1. SiGe (F-43m, no. 216), on the lattice of SiSn: r²SCAN mean distance to the nearest neighbour 2.604 Å, mean distance from the Ge site to its 4 nearest neighbours 2.604 Å
2. Al4PAs3 (Cm, no. 8): SevenNet-0 (machine-learned potential) formation energy -0.53 eV/atom
3. NbBSn2 (R3m, no. 160): PET-OMat-S (machine-learned potential) elastic constant C11 141.0 GPa, elastic constant C12 61.47 GPa, elastic constant C13 41.11 GPa, elastic constant C33 72.85 GPa, elastic constant C44 -6.46 GPa
4. YSc3In3N7 (R3m, no. 160): GGA-PBEsol lattice constant a 3.274 Å, lattice constant c 55.27 Å, density 6.469 g/cm³, mean distance to the nearest neighbour 2.285 Å
5. HZO (I4_1/a, no. 88): SevenNet-0 (machine-learned potential) energy relative to the R-3m structure -26.03 meV/atom
6. RhAl3 (Pm-3m, no. 221): r²SCAN (remark: doubtful) mean Fermi velocity 6.062 10⁵ m/s
7. potassium hexafluorobismuthate (P4_2/mcm, no. 132): GGA-PBEsol volume 17.8 Å³/atom; vs experimental value: KBiF6 (P-4c2): volume 17.33 Å³/atom (diffraction)
8. SnSi2O6 (C2, no. 5), -1% uniaxial strain along [100]: rigid-ion Morse (force field) (remark: doubtful: it relaxed to a cell whose proportions differ from the given one's by over 8%) energy relative to the unstrained cell 0.212 meV/atom, uniaxial stress, positive in tension -0.408 GPa
9. silver indium telluride (I-42d, no. 122): GGA-PBEsol volume 33.0 Å³/atom; vs experimental value: volume 33.02 Å³/atom (diffraction)
10. Fe7Ni (C2/m): PET-OMat-S (machine-learned potential) formation energy 0.01 eV/atom
11. Mg2Mn3AlSe8 (R-3m, no. 166): r²SCAN density of states within about 0.4 eV of the Fermi level 0.299 states/eV per atom, spin polarisation near the Fermi level 99.82 %, largest spin moment on one atom 3.866 μB
12. Sr2ZrTiO6 (P4/mcc, no. 124), +1% biaxial strain in the (001) plane: GGA-PBEsol (remark: doubtful) hole mass (harmonic mean over directions) 2.026 m_e
13. zircon lutetium orthovanadate: r²SCAN+rVV10 calculated smallest direct gap 3.289 eV; vs experimental value: band gap 3.8 eV (single crystal)
14. CdHgSeTe (P3m1, no. 156): PET-MAD-S 1.6 (machine-learned potential) formation energy -0.42 eV/atom
15. β-tetraphosphorus pentasulfide, +1.8% shear strain between [100] and [010]: r²SCAN+D3(BJ) (remark: doubtful) hole mass (harmonic mean over directions) 1.489 m_e
16. GST124, sheet, +1% uniaxial strain along a shortest lattice vector: PBEsol+SOC calculated smallest direct gap 0.604 eV
17. FeCoPtNi (Pmmm, no. 47), -1.6% biaxial strain in the (010) plane: DFT-LDA density of states within about 0.2 eV of the Fermi level 0.772 states/eV per atom, mean Fermi velocity 3.600 10⁵ m/s, spin polarisation near the Fermi level -32.92 %, largest spin moment on one atom 2.728 μB
18. ScIn2GaO6 (R3, no. 146), +2% uniaxial strain along [1-100]: GW (G₀W₀@PBE) calculated band gap 3.76 eV
19. Be4La2YScO10 (P1), -3% uniaxial strain along [001], other dimensions held: GGA-PBEsol mean distance to the nearest neighbour 1.747 Å, shortest distance from O to its first shell of neighbours 1.573 Å, longest distance from O to its first shell of neighbours 1.681 Å
20. KBa4Bi3O (I4/mcm), on the lattice of KBa4Sb3O: r²SCAN+D3(BJ)-ATM elastic constant C33 53.01 GPa, elastic constant C44 21.36 GPa, Poisson's ratio (Hill average) 0.249, longitudinal speed of sound in a polycrystal 3.055 km/s, transverse speed of sound in a polycrystal 1.766 km/s, elastic Debye temperature 176.7 K
21. SnSi11 (C222, no. 21), -1.6% biaxial strain in the (001) plane: GGA-PBEsol (remark: doubtful) energy relative to the unstrained cell 6.100 meV/atom
22. Ni2Te3O8 (C2/c, no. 15): PBE+U lattice constant a 12.59 Å, lattice constant b 5.295 Å, lattice constant c 11.62 Å, β of the conventional cell 98.50 °; vs experimental value: a = 12.407, b = 5.207, c = 11.509 Å (single crystal, single-crystal X-ray diffraction, on the paper's own axes)
23. TlNiVO4 (Pnma, no. 62): PBE+U largest spin moment on one atom 1.760 μB
24. Rb2PtS2 (Immm), +1.5% biaxial strain in the (001) plane: GGA-PBE calculated band gap 1.14 eV